1. ordered Hf0.5Zr0.5 (R-3m): PET-OMAD-S (machine-learned potential) volume per atom 21.9 Å³/atom
2. Ca4Si6BC (R3): PET-MAD-S 1.6 (machine-learned potential) volume per atom 18.0 Å³/atom
3. ordered AlAs0.25Sb0.75 (Amm2): PET-OMAD-S (machine-learned potential) volume per atom 27.5 Å³/atom
4. Ta2Se (P4/nmm): DFT (PBEsol) volume per atom 18.5 Å³/atom; vs observed: volume = 18.67 Å³/atom (diffraction)
5. ordered GaP0.5Sb0.5 (Pmn21): DFT (PBE) volume per atom 25.1 Å³/atom
6. ordered InP0.6As0.4 (I-4m2): DFT (PBEsol) volume per atom 26.5 Å³/atom
7. Ga2AlInS6 (R3): DFT (PBEsol) volume per atom 18.7 Å³/atom
8. rhombohedral bismuth(III) iodide (R-3): PET-MAD-S 1.6+D3(BJ) (machine-learned potential) volume per atom 42.3 Å³/atom; vs observed: volume = 42.23 Å³/atom (diffraction)